First-principles data

CaSiN2 (I-42d) was studied in DD-RSH-CAM, where its calculated bandgap difference (lowest direct − fundamental, DD-RSH-CAM) equals 0.22 eV. KLi₅Se₃ (Amm2) was studied in r²SCAN+rVV10, where its total magnetic moment per atom equals 0.00 μ_B/atom. Within r2SCAN, ZrPd₂ (I4/mmm) is found to have a lowest principal value of ρ_e-ph at 300 K from the r2SCAN functional of 13.14 μΩ-cm, a resistivity ratio of the least conductive to the most conductive direction at the r2SCAN level of 1.89, a phonon-limited resistivity at 77 K from the Ziman formula (r2SCAN) of 2.91 μΩ-cm, a r2SCAN phonon-limited TCR at 300 K of 0.351 % per K, a Drude momentum relaxation time at T = 300 K calculated with r²SCAN of 15.4 fs and a r2SCAN plasma frequency of 4.51 eV. Experiment gives RbUO3Cl (P21/m) a volume of 20.88 Å³/atom (296 K, diffraction). Within r2SCAN, RbUO3Cl (P21/m) is found to have a volume per atom of 21.2 Å3/atom. Li₂SrHfF₈ (I4̄) was studied in DD-r²SCANH with spin-orbit coupling, where its DD-r2SCANH minimum direct gap minus fundamental gap equals 0.07 eV. Within HSE06, K₅NaO₂Cl₂ (Amm2) is found to have a calculated minimum direct energy gap of 2.66 eV. B₄P₄N₄Se₃ (Cm) was studied in r2SCAN, where its total magnetic moment per atom equals 0.00 μ_B/atom. Within r²SCAN+rVV10, Cs2PdSe2 (Immm) is found to have a volume per atom of 31.7 Å3/atom. Li₂Cd₃SiSb₄ (I4̄2m) was studied in r2SCAN, where its formation energy from the elements equals -0.26 eV atom⁻¹. Lu₂Rh₃Cd (P4/mmm) was studied in r2SCAN, where its volume per atom equals 17.7 Å3/atom. KCrSbO₆ (P2₁/m) was studied in r2SCAN, where its calculated E_g equals 2.68 eV. Within r2SCAN, ZrGa (I4₁/amd) is found to have a mass per unit volume of 6.96 g/cm³, an atomization energy per atom of 4.99 eV atom⁻¹ and an electronic DOS g(E_F) of 0.473 per eV per atom. Experiment gives Na2MoO4 (Fd-3m) a density of 3.5 g/cm³. Within r²SCAN+rVV10, spinel Na₂MoO₄ is found to have a mass per unit volume of 3.73 g/cm³, a formation energy ΔE_cp relative to the most competing phases of -100 meV atom⁻¹ and an atomization energy per atom of 5.07 eV atom⁻¹. Within at 1064 nm, r²SCAN carried to HSE06's gap by Miller's rule, Li₂CaSiO₄ (I4̄2m) (wavelength: 1064) is found to have a largest phase-matchable effective SHG coefficient at 1064 nm of 0.28 pm/V, a d_eff²/n³ for phase-matched SHG at 1064 nm of 0.02 pm²/V², a powder SHG coefficient at 1064 nm of 0.31 pm/V and a max. d_SHG (all polarizations parallel, λ = 1064 nm) of 0.43 pm/V. Within the Bethe-Salpeter equation (on r²SCAN's bands, from HSE06's gap), CaGeP₂S₆ (P2₁) (gap: HSE06) is found to have an optical gap (first bright exciton, based on the HSE06 fundamental gap) of 3.28 eV. Within AMSET in r²SCAN with spin-orbit coupling, Na2ThSb2 (P-3m1) (temperature: 600, carriers: holes, doping: 19) is found to have an AMSET thermopower at 600 K for 10¹⁹ cm⁻³ hole doping of 417 uV/K. NH₃F (R3̄m) was studied in BSE on r²SCAN, where its X-ray linear dichroism (XLD) at the nitrogen K edge equals 16.446 Mb and its redshift of the first nitrogen K-edge peak from the conduction band onset by the Bethe-Salpeter equation equals 5.0 eV. HfTaB₄ (Immm) was studied in r2SCAN, where its elastic bulk modulus equals 286 GPa, its shear modulus G equals 232 GPa and its Young's modulus E equals 548 GPa. Within r2SCAN, TiTaB₄ (Immm) is found to have a formation energy from the elements of -0.94 eV atom⁻¹. AlGe3Si6 (Imm2) was studied in PBEsol, fully quasi-harmonic, where its average linear CTE at 300 K from full quasi-harmonic PBEsol calculations equals 2.5 ppm/K. Measurements on Na2BeF4 (P21/c) find a volume of 12.51 Å³/atom (diffraction). Within r2SCAN, Na2BeF4 (I4/m) is found to have a volume per atom of 18.8 Å3/atom. Sr3Ag2O6 (Pmmm) was studied in r2SCAN, where its volume per atom equals 15.6 Å3/atom. Within HSE06, CsPb₃LaTe₅ (R3m) is found to have a calculated E_g of 1.62 eV. LiBiO2 (C2/c) was studied in DD-r²SCANH with spin-orbit coupling, where its DD-r2SCANH minimum direct gap minus fundamental gap equals 0.00 eV. Within r²SCAN+rVV10, averaged at 300 K, tetragonal SiS₂ (I4̄2d) is found to have an average hole effective mass of 1.29 mₑ. SbTeCl (Pnma) was studied in r²SCAN+rVV10, where its total magnetic moment per atom equals 0.00 μ_B/atom. Within r2SCAN, KNaCu₄S₄ (P2/m) is found to have a width of the transparency window above the lowest plasmon of 0.19 eV, a width of the spectral range with hyperbolic behavior of 1.39 eV, a C*_ab of 28, a CIELAB lightness of 45, an a* (+ red, − green) of 22 and a b* value of 17. Mg₂RhIn₂ (I4/mmm) was studied in r2SCAN, where its mass per unit volume equals 6.27 g/cm³, its formation energy ΔE_cp relative to the most competing phases equals 93 meV atom⁻¹, its atomization energy per atom equals 3.01 eV atom⁻¹ and its electronic DOS g(E_F) equals 0.36 per eV per atom. Within HSE06, CuTlSi2P4 (I-4) is found to have a calculated E_g of 1.39 eV. BaSrIn4P4 (P-3m1) was studied in PBE, where its mass per unit volume equals 4.83 g/cm³, its formation energy ΔE_cp relative to the most competing phases equals 0 meV atom⁻¹ and its atomization energy per atom equals 3.28 eV atom⁻¹. Within r²SCAN+rVV10, Cs₂Se₃S₂ (Cm) is found to have a volume per atom of 31.9 Å3/atom. Within r²SCAN+rVV10, LiBa₂Bi₃ (P2₁/m) is found to have a volume per atom of 37.1 Å3/atom.